Computed values

| Compound | Symmetry | Case | Functional | Remark | Result | observed |
|---|---|---|---|---|---|---|
| Al2GaCo3 | P4/mmm | substitutional Pb on the Ga site, 1 out of 4 | r2SCAN meta-GGA | - | lattice constant a 2.863 Å; lattice constant c 8.689 Å; mean distance from the doped site to its 8 nearest neighbours 2.577 Å; change in volume per atom 4.777 % | - |
| Al3Ag4 | R3 | - | r2SCAN meta-GGA | - | lattice constant a 7.595 Å; lattice constant c 6.894 Å | - |
| Ti5GaSi2 | I4/mcm | - | r2SCAN meta-GGA | - | lattice constant a 6.614 Å; lattice constant c 11.42 Å | - |
| Ni2RhCr | F222 | - | r2SCAN meta-GGA | doubtful | lattice constant a 5.100 Å; lattice constant b 5.106 Å; lattice constant c 7.307 Å | - |
| Ir3Sc3BGe2 | P31m | - | r2SCAN meta-GGA | - | lattice constant a 6.652 Å; lattice constant c 3.566 Å | - |
| BaSi6 | Cmcm | - | r2SCAN meta-GGA | - | lattice constant a 4.482 Å; lattice constant b 10.40 Å; lattice constant c 12.05 Å | a = 4.485, b = 10.375, c = 11.969 Å (X-ray powder diffraction, on the paper's own axes) |
| Mg2ZnN2 | C2/m | - | r2SCAN meta-GGA | - | lattice constant a 11.13 Å; lattice constant b 3.872 Å; lattice constant c 7.378 Å | - |
| ordered Hf0.4Zr0.4Ti0.2N | I4mm | - | r2SCAN meta-GGA | - | lattice constant a 3.184 Å; lattice constant c 22.57 Å; density 9.538 g/cm³; mean distance to the nearest neighbour 2.206 Å; shortest distance between two atoms 2.134 Å | - |
| ordered TaW0.5Mo0.5Se4 | P-6m2 | substitutional Cl on the Se site (site 2 of 4), 1 out of 32 | r²SCAN+D3(BJ) | - | lattice constant a 3.372 Å; lattice constant c 25.71 Å; mean distance from the doped site to its 3 nearest neighbours 2.499 Å; change in volume per atom -1.021 % | - |
| Zn2CdSTe2 | C222 | substitutional Bi on the Te site, 25% Bi substitution | r2SCAN meta-GGA | - | lattice constant a 4.176 Å; lattice constant b 7.114 Å; lattice constant c 10.04 Å; mean distance from the doped site to its 4 nearest neighbours 2.806 Å; change in volume per atom 0.580 % | - |
| MoTa7 | Cmmm | substitutional Hf on the Ta site (next to 8 Ta), 7.14% Hf substitution | r2SCAN meta-GGA | - | lattice constant a 6.625 Å; lattice constant b 13.15 Å; lattice constant c 3.289 Å; mean distance from the doped site to its 8 nearest neighbours 2.902 Å; change in volume per atom 1.318 % | - |
| GaNiFe2 | P4/mmm | substitutional Pt on the Ni site, 25% Pt substitution | DFT (PBEsol) | - | lattice constant a 3.525 Å; lattice constant c 3.814 Å; mean distance from the doped site to its 12 nearest neighbours 2.606 Å; change in volume per atom 3.500 % | - |
| Ag2CO3 | P2_1/m | substitutional P on the C site, 25% P substitution | r2SCAN meta-GGA | - | lattice constant a 3.123 Å; lattice constant b 9.989 Å; lattice constant c 4.934 Å; mean distance from the doped site to its 3 nearest neighbours 1.522 Å; change in volume per atom 2.507 % | - |
| Zn2MgS3 | P31m | substitutional Se on the S site (next to 4 Zn), 1 out of 18 | r2SCAN meta-GGA | - | lattice constant a 6.728 Å; lattice constant c 6.347 Å; mean distance from the doped site to its 4 nearest neighbours 2.450 Å; change in volume per atom 0.884 % | - |
| Nb4Mo3Rh | Pmmm | - | r2SCAN meta-GGA | - | lattice constant a 3.219 Å; lattice constant b 4.549 Å; lattice constant c 9.010 Å | - |
| C54 TiSi2 | Fddd | - | r2SCAN meta-GGA | - | lattice constant a 4.781 Å; lattice constant b 8.232 Å; lattice constant c 8.516 Å | a = 4.8, b = 8.27, c = 8.55 Å (quoted from Rosenkranz and Frommeyer, on the paper's own axes) |
| SrSi2-type BaSi2 | - | substitutional La on the Ba site, 1 out of 8 | r2SCAN meta-GGA | - | lattice constant a 6.701 Å; mean distance from the doped site to its 8 nearest neighbours 3.294 Å; change in volume per atom -1.587 % | - |
| ordered GaP0.875As0.125 | Fmm2 | - | r2SCAN meta-GGA | - | lattice constant a 7.753 Å; lattice constant b 15.49 Å; lattice constant c 10.95 Å | - |
| Cr2Ti3Si3 | P6_3/mcm | substitutional Nb on the Ti site, 1 out of 12 | r2SCAN meta-GGA | - | lattice constant a 7.209 Å; lattice constant c 4.811 Å; mean distance from the doped site to its 15 nearest neighbours 2.890 Å; change in volume per atom 0.389 % | - |
| anatase TiO2 | - | ε_biaxial = -1%, strain plane (001) | DFT (PBEsol) | - | lattice constant a 3.736 Å; lattice constant c 9.718 Å | unstrained TiO2 (anatase, I41/amd): a = 3.8, c = 9.5 Å |
| Al2Pd5Mg | Fmmm | - | r2SCAN meta-GGA | - | lattice constant a 5.779 Å; lattice constant b 5.785 Å; lattice constant c 14.09 Å; density 8.604 g/cm³; mean distance to the nearest neighbour 2.626 Å; mean distance from Al to its 12 nearest neighbours 2.677 Å | - |
| PdFeP | P4/nmm | substitutional Sb on the P site, 1 out of 8 | DFT (PBEsol) | - | lattice constant a 3.618 Å; lattice constant c 5.865 Å; mean distance from the doped site to its 5 nearest neighbours 2.452 Å; change in volume per atom 3.736 % | - |
| AlCu6Ti3 | Amm2 | substitutional Co on the Cu site (site 6 of 6), 16.7% Co substitution | DFT (PBEsol) | - | lattice constant a 4.305 Å; lattice constant b 4.256 Å; lattice constant c 14.04 Å; mean distance from the doped site to its 14 nearest neighbours 2.748 Å; change in volume per atom -2.109 % | - |
| Y3LaCa4Te8 | R-3m | - | r2SCAN meta-GGA | - | lattice constant a 8.854 Å; lattice constant c 22.08 Å | - |